Simulation summary

## cubic rhenium trioxide, at 5 GPa
DFT-PBEsol results
lattice constant a: 3.724 angstrom
density ρ: 7.530 g/cm³
average nearest-neighbor distance ⟨dNN⟩: 1.862 angstrom
shortest Re–neighbor distance in the first coordination shell: 1.862 angstrom
first-shell Re bond distance (max.): 1.862 angstrom
ΔV/V0: -1.829 %
observed: ReO3 (Pm-3m) at ambient pressure: density = 7.43 g/cm³; ReO3 (cubic ReO3 type, Pm-3m) at ambient pressure: a = 3.75 Å (approximate value)

## ordered Ge₀.₇₅Si₀.₂₅ (space group P4̄m2), +3% biaxial strain in the (001) plane
vdW-DF-cx results
volume: 23 Å³ per atom

## intermetallic Be₅Pd (space group F4̄3m)
DFT (LDA) results
formation energy: -0.3 eV atom⁻¹

## ordered Ge₀.₅Si₀.₅C (space group R3m), +0.8% biaxial strain in the (0001) plane
DFT-PBEsol results
calculated band gap: 0.3 eV

## aluminum antimonide (space group F4̄3m), at 6 GPa
DFT-PBEsol results
remark: without LO-TO splitting
top zone-centre optical mode: 346 cm-1
observed: AlSb (F-43m) at ambient pressure: highest zone-centre phonon = 319 cm⁻¹ (infrared reststrahlen reflectivity)

## zinc-blende indium(III) phosphide
PET-MAD-S 1.6 (machine-learned potential) results
directionally averaged lattice thermal conductivity κL at room temperature: 73.31 W/m·K
average lattice thermal conductivity of the isotopically pure crystal at room temperature: 74.02 W/m·K
observed: thermal conductivity = 68 W/(m K) (zincblende, 298 K)

## intermetallic PtCuAl₂ (space group P6̄m2)
PET-OMAD-S (machine-learned potential) results
G_Hill: 47.38 GPa
E_VRH: 126.2 GPa
single-crystal elastic constant C11: 159.2 GPa
single-crystal elastic constant C12: 102.0 GPa
single-crystal elastic constant C13: 93.15 GPa
single-crystal elastic constant C33: 244.7 GPa

## ordered Mg₀.₅Zn₀.₅O (space group P4̄m2), -2% biaxial strain in the (100) plane
DFT-PBE results
hole effective mass (harmonic mean over directions): 0.768 m₀
elastic strain energy: 6.903 meV/atom
⟨σ∥⟩ (tension positive): -4.118 GPa

## intermetallic TiWAl₆ (space group Cmmm)
PW91 results
formation energy: -0.3 eV atom⁻¹

## InGaSb2 (space group P4/mmm)
DFT-PBEsol results
compression modulus: 60 GPa

## rock-salt titanium mononitride
DFT-PBE results
N(E) within ~0.2 eV of EF: 0.429 states/eV per atom
Fermi-surface average of vF: 6.954 10⁵ m/s
intraband plasma frequency ωp (isotropic average): 7.655 eV
ρ0λ averaged over transport directions: 6.054 10⁻¹⁶ Ω m²
observed: plasma energy = 7 eV

## body-centered cubic lithium metal
DFT-PBEsol results
compression modulus: 14 GPa
observed: bulk modulus = 11.1 GPa (polycrystal, 295 K, ultrasonic pulse-echo)